OFR2 predicts that γ-CuBr (F-43m) has a V/N of 21.8 A^3/atom. As measured, it has a volume of 23.03 Å³/atom (diffraction). MACE-MPA-0 (a learned potential that was trained on PBE), at its own relaxed structure and not DFT's gives Hf2Au (I4/mmm) a V/N of 20.3 A^3/atom. In experiments on Hf2Au (I4/mmm), the volume is 20.19 Å³/atom (diffraction). optB86b-vdW gives sillenite Bi12TiO20 a V/N of 16.0 A^3/atom. When it is measured, the volume is 16.09 Å³/atom (293 K, diffraction). AM05 gives CrF2 (No. 14) a V/N of 13.4 A^3/atom. Experiment gives it a volume of 12.96 Å³/atom (diffraction). PBEsol predicts that half-Heusler HfPdSn (No. 216) has a V/N of 20.6 A^3/atom. Experimentally, it has a volume of 20.83 Å³/atom (diffraction). HSEsol gives KEuPSe4 (No. 11) a V/N of 29.2 A^3/atom. In experiments on it, the volume is 29.30 Å³/atom (173 K, diffraction). SCAN predicts that Pd2In3 (P-3m1) has a V/N of 19.7 A^3/atom. HSE06+D3 gives CaMn2O4 marokite a V/N of 10.6 A^3/atom. In experiments on CaMn2O4 (Pbcm), the volume is 10.89 Å³/atom (293 K, diffraction). LAK predicts that Rb2Zn3(SeO3)4 (P21/c) has a V/N of 17.5 A^3/atom. Measurements on Rb2Zn3(SeO3)4 (P21/c) find a volume of 17.32 Å³/atom (293 K, diffraction). PBE predicts that cubic perovskite KMnF3 has a V/N of 15.4 A^3/atom. In the lab, it shows a volume of 14.65 Å³/atom (293 K, diffraction). r2SCAN+D3 gives monoclinic WO2 (P21/c) a V/N of 11.0 A^3/atom. Measurements on it find a volume of 11.09 Å³/atom (diffraction). AM05 predicts that defect chalcopyrite HgGa2S4 has a V/N of 22.7 A^3/atom. In experiments on it, the volume is 22.21 Å³/atom (diffraction). revTPSS gives rocksalt CsF a V/N of 27.9 A^3/atom. When it is measured, the volume is 27.11 Å³/atom (diffraction). HSEsol gives (NH4)6Sb4(SO4)3F12 (No. 143) a V/N of 10.3 A^3/atom. optB86b-vdW predicts that Ti5Ge3 (No. 193) has a V/N of 15.9 A^3/atom. In the lab, Ti5Ge3 (P63/mcm) shows a volume of 16.06 Å³/atom (diffraction). vdW-DF2 gives geversite (PtSb2) a V/N of 26.4 A^3/atom. Measurements on it find a volume of 22.28 Å³/atom (diffraction).